Formula	Symmetry	Case	experiment	Functional	Remark	Result
monoclinic stannic oxide	C2/c	-	SnO2 (P42/mnm): band gap 3.7 eV (n-type)	PBE0@PBE	-	calculated E_gap 3.48 eV
trigonal InCu2Ag	P3m1	-	-	MACE-MPA-0 (machine-learned potential)	-	ΔHf 0.19 eV atom⁻¹
rhombohedral NiPdSi4	R-3m	-	-	PBE	-	ΔHf -0.22 eV atom⁻¹
orthorhombic VHf	Cmmm	keeping the TaV lattice	-	PBE	-	mean nearest-neighbour distance 2.702 Å; average Hf-site bond length (8 nearest neighbors) 2.755 Å
tetragonal VMoN2	P4/mmm	-	-	PBEsol	doubtful	magnetization M 0.06 Bohr magnetons per atom
Fe2PtNi	P2/m	+3% uniaxial strain along [010], other dimensions held	-	PBEsol	-	density of electronic states g(E) within roughly 0.2 eV on either side of the Fermi level 0.985 states/eV per atom; spin polarization near EF -63.70 %; maximum atom-resolved spin moment 2.839 μ_B
zincite (zinc(II) oxide)	-	P = 10 GPa	ZnO (P63mc) at ambient pressure: volume 11.90 Å³/atom (293 K, diffraction)	LDA	-	V/N 10.9 Å³ per atom
Ga2AsBr	R3m	+0.5% biaxial strain in the (0001) plane	-	rev-vdW-DF2	-	calculated minimum vertical band gap 1.145 eV
orthorhombic ZnCdSeS	Pmm2	(001) biaxial strain, ε = -2%	Cd0.5Zn0.5S0.5Se0.5 (wurtzite, P63mc): band gap 2.45 eV (film, 300 K, optical transmission)	LDA+U	-	calculated E_gap 0.91 eV
tetragonal sodium bismuth sulfide	I4_1/amd	(001) biaxial strain, ε = +3%	-	PBEsol	-	electron effective mass 0.16 mₑ
cubic NbTaLi2O6	Fm-3m	-	-	PBEsol	doubtful	harmonic average of the effective mass of holes over crystal directions 1.628 mₑ
orthorhombic Al3B5N8	Pmm2	P = 2 GPa	-	HSE06@PBE	-	calculated E_gap 4.27 eV
hexagonal MnNBr	P-6m2	-	-	HSE06	not the ground state	maximum atom-resolved spin moment 4.511 μ_B
monoclinic AlGa2YN4	Pm	-	-	PBE	-	lowest zone-centre optic mode frequency (negative when imaginary) 112.5 cm^-1
L21 InCu2La	-	under uniaxial strain of -4.5% in the [111] direction	-	PBEsol	-	lowest zone-centre optic mode frequency (negative when imaginary) 79.01 cm^-1
hexagonal strontia	P6_3/mmc	initialized in the wurtzite phase	-	PBEsol	-	energy relative to the rock-salt phase 73.78 meV atom⁻¹
NiAs-type chromium monotelluride	-	AFM stacking of FM (10-10) layers	CrTe (P63/mmc): volume 21.31 Å³/atom (diffraction)	PBEsol	-	V/N 21.2 Å³ per atom
tetragonal Al6GaSb7	I-4m2	-	-	PBE	-	electron effective mass 0.16 mₑ
CaF2-type cobalt disilicide	-	-	density 4.95 g/cm³ (cubic), a = 5.35 Å (C1)	PBEsol	-	ρ 5.099 g/cc; mean nearest-neighbour distance 2.300 Å; cell length a 5.313 Å; average Co-site bond length (8 nearest neighbors) 2.300 Å
monoclinic InAl5N4As2	Cm	under uniaxial strain of +2.4% in the [001] direction	-	PBEsol	-	V/N 14.5 Å³ per atom
rhombohedral MoCrN2	R-3m	-	-	SevenNet-0 (machine-learned potential)	not the ground state	ΔHf -0.44 eV atom⁻¹
rhombohedral ordered Mg0.5Zn0.5O	R-3m	under uniaxial strain of -1% in the [1-100] direction	-	PET-OMAD-S (machine-learned potential)	without LO-TO splitting	top zone-centre optical mode 538 cm^-1
monoclinic magnesium metavanadate	C2/m	-	-	PBE	-	calculated E_gap 2.40 eV
orthorhombic indium selenide bromide	Pnma	-	-	MACE-MPA-0+D3(BJ) (machine-learned potential)	-	V/N 30.5 Å³ per atom
cubic MnTiBa2O6	Fm-3m	-	-	HSE06	not the ground state	calculated E_gap 2.15 eV
LiIn	Pm-3m	-	-	LAK	-	average vF 13.12 10⁵ m/s
monoclinic TiCoY2O6	P2_1/c	-	-	PBE+U	-	cell length a 7.779 Å; b-axis length 5.293 Å; c lattice constant 5.632 Å; ∠(a, c) of the conventional cell 90.80 deg
monoclinic ZnPdP4	Pc	under uniaxial strain of -1% in the [001] direction	-	HSE06@PBE	-	calculated minimum vertical band gap 1.399 eV
tetragonal Sn2Cs2Cl3Br3	P4mm	-	-	PBE	-	ΔHf -1.41 eV atom⁻¹
monoclinic Pb2Ge2SSe7	Cm	-	-	vdW-DF-cx	-	V/N 24.4 Å³ per atom
rhombohedral AlGa2InO6	R3	under uniaxial strain of +1% in the [0001] direction	-	PBE	-	strain averaged over the two transverse directions -0.193 %
In2GaAlS6	R3	at 2 GPa	-	PBE	-	cell length a 6.362 Å; c lattice constant 16.99 Å; ρ 4.339 g/cc; mean nearest-neighbour distance 2.425 Å; smallest first-neighbour distance of gallium 2.402 Å; longest Ga–X distance (X = first-shell neighbor) 2.614 Å